Calculated properties

With PBE, we obtain for Zr3Si3N8 in R-3m a formation energy of -0.90 eV/atom.
Calculations on Ba2TeO5 in C2/c with PBEsol yield a formation energy of -2.15 eV/atom.
Calculations on Cd₂SnSe₂Te in I4/mmm, no. 139 with PBE (remark: doubtful: it includes the strain energy of another functional's geometry) yield a formation energy of -0.34 eV/atom.
With PBE, we obtain for Ba₂ZrSnO₆ in P4/mmm, no. 123 a formation energy of -2.69 eV/atom.
Calculations on EuB2S4 in P21/c with PBE+U yield a formation energy of -1.22 eV/atom.
With MS2, we obtain for MnFe2Pt9 in P4/mmm (remark: doubtful: it includes the strain energy of another functional's geometry) a formation energy of -0.29 eV/atom.
Calculations on NbCr₂CN₂ in P3m1, no. 156 with PBE yield a formation energy of -0.42 eV/atom.
With PBEsol, we obtain for TaMo₂ in P3̄m1, no. 164 a formation energy of -0.11 eV/atom.
With r²SCAN, we obtain for HfZrN2 in P-3m1 a formation energy of -1.66 eV/atom.
With PBE, we obtain for KLiPbN₂ in P4̄m2, no. 115 a formation energy of 0.28 eV/atom.
Calculations on CsMnP in P4/nmm (spins ferromagnetic) with LDA (remark: doubtful: it includes the strain energy of another functional's geometry) yield a formation energy of -0.46 eV/atom.
Calculations on ordered Mg₀.₂₅Zn₀.₇₅S in P3m1, no. 156 with PBEsol yield a formation energy of -0.96 eV/atom.
With r²SCAN, we obtain for GeSi5N8 in R-3m (remark: doubtful: it includes the strain energy of another functional's geometry) a formation energy of -0.94 eV/atom.
With r²SCAN, we obtain for Ti₅C₂N₃ in C2/m, no. 12 a formation energy of -1.64 eV/atom.
With LDA, we obtain for Sn2SSe in Amm2 (remark: doubtful: it includes the strain energy of another functional's geometry) a formation energy of -0.46 eV/atom.
Calculations on LaGa2 in P6/mmm with PET-MAD-S 1.6 (machine-learned potential) yield a formation energy of -0.81 eV/atom. Measurements on LaGa2 (P6/mmm) find a formation enthalpy of -207 kJ/mol (298.15 K, liquid gallium solution calorimetry).
With SevenNet-l3i5 (machine-learned potential), we obtain for HfWCSi in R3m, no. 160 a formation energy of -0.46 eV/atom.
With PET-OMAD-S (machine-learned potential), we obtain for PdAg3Sn4 in P2/m a formation energy of -0.13 eV/atom.
Calculations on Mg₃FeAlO₆ in R3m, no. 160 with PBE+U yield a formation energy of -2.79 eV/atom.
With PBEsol, we obtain for β-Sn₃N₄ a formation energy of 0.20 eV/atom.
Calculations on CoRh in C2/m, no. 12 with PBE yield a formation energy of 0.07 eV/atom.
With PBE, we obtain for Rh₃Cu₃In₂ in R3̄m, no. 166 a formation energy of -0.02 eV/atom.
Calculations on Bi5Sb3Te12 in Pm with PW91 (remark: doubtful: it includes the strain energy of another functional's geometry) yield a formation energy of -0.14 eV/atom.
Calculations on CdSc₂O₄ in I4̄, no. 82 with PBE yield a formation energy of -2.61 eV/atom.
Calculations on ordered Cd₀.₂Zn₀.₈Se in I4̄m2, no. 119 with PBE yield a formation energy of -0.68 eV/atom.
With SevenNet-0 (machine-learned potential), we obtain for Ir₂PtNiSi₄ in Pm, no. 6 a formation energy of -0.68 eV/atom.
With PET-OMAD-S (machine-learned potential), we obtain for GeYSb₃Te₇ in P3m1, no. 156 (remark: doubtful: it includes the strain energy of another functional's geometry) a formation energy of -0.37 eV/atom.
With SevenNet-0 (machine-learned potential), we obtain for Mg₃Cu₅O₈ in Pm, no. 6 a formation energy of -1.26 eV/atom.
Calculations on Ni₃CuIn₂ in P6̄m2, no. 187 with PBEsol yield a formation energy of -0.03 eV/atom.
Calculations on InGaAsP in Pmm2 with LDA yield a formation energy of -0.27 eV/atom.
With PBEsol, we obtain for SnAsGe₂ in Pmm2, no. 25 a formation energy of 0.14 eV/atom.
Calculations on Nb₂CN in Imma, no. 74 with PBE yield a formation energy of -0.82 eV/atom.